InGaO$_3$ (space group I4/mcm, no. 140), at 9 GPa | SevenNet-l3i5 (machine-learned potential) | volume per atom: 10.5 Å³ per atom [lab value: InGaO3 (P63/mmc) at ambient pressure: volume 11.42 Å³/atom (diffraction)]
cubic perovskite SrCoO$_3$ | PBEsol | volume per atom: 10.8 Å³ per atom [lab value: volume 11.23 Å³/atom (diffraction)]
Pb2CuIn (space group P4/mmm) | vdW-DF-C09 | volume per atom: 24.3 Å³ per atom
Sr$_2$ZrSnO$_6$ (space group P4/mcc, no. 124) | SevenNet-l3i5 (machine-learned potential) | volume per atom: 14.1 Å³ per atom
rock salt BaO (space group Fm-3m, no. 225) | PBEsol | volume per atom: 20.9 Å³ per atom
PbO (space group P4$_2$/mmc, no. 131) | PBE | volume per atom: 21.5 Å³ per atom [lab value: PbO (P4/nmm): volume 19.64 Å³/atom (diffraction)]
TaCoAgZn (space group P4mm, no. 99), at 8 GPa | PET-OMat-S (machine-learned potential) | volume per atom: 14.4 Å³ per atom
Cd$_2$As$_3$I (space group C2/c, no. 15), +4.5% biaxial strain in the (001) plane | PBEsol | volume per atom: 27.7 Å³ per atom [lab value: unstrained Cd2As3I (C2/c): volume 26.35 Å³/atom (diffraction)]
ilmenite TiFeO$_3$ (space group R-3, no. 148), +1% biaxial strain in the (0001) plane | PBE | volume per atom: 10.7 Å³ per atom [lab value: unstrained TiFeO3 (R-3): volume 10.53 Å³/atom (diffraction)]
ScTl$_3$V$_2$O$_8$ (space group P-3m1, no. 164) | PBE+U | volume per atom: 16.3 Å³ per atom
Ge2SiN4 (space group I-42d) | PBEsol | volume per atom: 10.7 Å³ per atom
CaZnO$_2$ (space group R3m, no. 160) | r²SCAN | volume per atom: 14.5 Å³ per atom
PtNi$_3$Ge$_4$ (space group Pm, no. 6), -0.5% biaxial strain in the (100) plane | PBE | volume per atom: 14.5 Å³ per atom
CaMg$_4$Y (space group F-43m, no. 216) | PBEsol | volume per atom: 26.3 Å³ per atom
Cs2AgCrCl6 (space group P-3m1) | LDA | volume per atom: 25.6 Å³ per atom
AlTaO$_4$ (space group Cmc2$_1$, no. 36) | PBE | volume per atom: 12.2 Å³ per atom [lab value: AlTaO4 (C2/m): volume 11.73 Å³/atom (diffraction)]
Li2TaNbO6 (space group P4/m), at 4 GPa | PBEsol | volume per atom: 11.0 Å³ per atom
InVN$_2$Cl$_2$ (space group Cm, no. 8) | LDA | volume per atom: 17.8 Å³ per atom
SnGeO$_4$ (space group Cmmm, no. 65) | rVV10 | volume per atom: 11.3 Å³ per atom
RuNi (space group P3m1, no. 156) | MACE-MPA-0 (machine-learned potential) | volume per atom: 12.6 Å³ per atom
hexagonal Gd$_2$O$_3$ (space group P-3m1, no. 164) | rigid-ion Morse (force field) | volume per atom: 14.9 Å³ per atom [lab value: Gd2O3 (Ia-3): volume 15.70 Å³/atom (diffraction)]
Sc2InN3 (space group P-3m1) | PET-MAD-S 1.6 (machine-learned potential) | volume per atom: 11.7 Å³ per atom
FePI (space group Pmn21) | PBEsol | volume per atom: 17.4 Å³ per atom
Cd$_2$AuAg (space group Fm-3m, no. 225) | PET-OMAD-S (machine-learned potential) | volume per atom: 18.1 Å³ per atom [lab value: volume 18.35 Å³/atom (diffraction)]